First-principles data

vdW-DF3-opt2 gives Al2Zr [P6/mmm, No. 191] (-4.5% uniaxial deformation along [1-100]) an average volume per atom of 17.5 Å^3/atom.

HSE06 gives InAgSr [Imm2, No. 44] ((001) biaxial strain, ε = -0.75%) an average volume per atom of 27.9 Å^3/atom.

HSE12s predicts that V3TaP2 [I4mm, No. 107] has an average volume per atom of 13.1 Å^3/atom.

r2SCAN gives Ni4PtMn [Cmmm, No. 65] an average volume per atom of 11.9 Å^3/atom.

LDA gives wurtzite GaN an average volume per atom of 11.2 Å^3/atom. Measurements on it find a volume of 11.52 Å³/atom (diffraction).

HSE06 gives Sc4C2SSe [P-6m2] an average volume per atom of 15.8 Å^3/atom.

r2SCAN+rVV10 gives InAu [Pm-3m, No. 221] an average volume per atom of 20.3 Å^3/atom.

MACE-MPA-0 (machine-learned potential) gives HgCdMg2Te4 [Pm, No. 6] an average volume per atom of 36.8 Å^3/atom.

r2SCAN gives La3O4I [P4/mmm, No. 123] an average volume per atom of 21.1 Å^3/atom.

HSE06 predicts that PbBaO3 [R3m, No. 160] has an average volume per atom of 15.6 Å^3/atom. Experiment gives PbBaO3 (C2/m) a volume of 15.47 Å³/atom (diffraction).

r2SCAN gives B2 FeCo [Pm-3m, No. 221] ((110) biaxial strain, ε = -2.4%) an average volume per atom of 11.0 Å^3/atom. Experimentally, unstrained FeCo (Pm-3m) has a volume of 11.66 Å³/atom (diffraction).

r2SCAN gives YInOSe2 [P4/nmm] an average volume per atom of 21.2 Å^3/atom.

r2SCAN-L gives hexagonal FeTe [P6_3/mmc, No. 194] (remark: doubtful) an average volume per atom of 19.2 Å^3/atom. As measured, it has a volume of 17.67 Å³/atom (diffraction).

PBEsol gives PbTiF6 [Fm-3m] an average volume per atom of 20.1 Å^3/atom.

HISS predicts that Sn2Ca [P-3m1, No. 164] has an average volume per atom of 30.5 Å^3/atom.

SOGGA predicts that BaFe2C2 [I4/mmm] (+1.5% biaxial strain in the (001) plane) has an average volume per atom of 13.6 Å^3/atom.

r2SCAN gives Mg8SeSTe6 [Pm, No. 6] (-1% uniaxial deformation along [010]) an average volume per atom of 31.1 Å^3/atom.

BEEF-vdW predicts that MoSi2-type PdZr2 has an average volume per atom of 20.4 Å^3/atom. Experiment gives PdZr2 (I4/mmm) a volume of 19.87 Å³/atom (diffraction).

SevenNet-l3i5+D3(BJ) (machine-learned potential) predicts that ZnMg2N2 [I4/mmm, No. 139] ((100) biaxial strain, ε = -1.2%) has an average volume per atom of 11.6 Å^3/atom.

Stillinger-Weber (force field) predicts that Zn3Cd3S2Se4 [P3m1, No. 156] has an average volume per atom of 24.2 Å^3/atom.

HSE12 gives In4HgSb4S [R3m, No. 160] (+2% uniaxial deformation along [1-100]) an average volume per atom of 33.5 Å^3/atom.

rVV10 predicts that MgGeTe2 [P6_3mc, No. 186] has an average volume per atom of 33.2 Å^3/atom.

PET-OMAD-S (machine-learned potential) predicts that In4N3Sb [Pmm2, No. 25] has an average volume per atom of 18.9 Å^3/atom.

vdW-DF-cx predicts that NaCsS [P-6m2, No. 187] has an average volume per atom of 32.0 Å^3/atom. Experimentally, NaCsS (P4/nmm) has a volume of 30.43 Å³/atom (diffraction).